compound  symmetry  experimental value  functional  volume [Å³/atom]
ZrCl4  P2/c  volume = 27.82 Å³/atom (diffraction)  HSE06+D3  27
LiGe  #63  LiGe (I41/a): volume = 17.23 Å³/atom (293 K, diffraction)  r2SCAN  17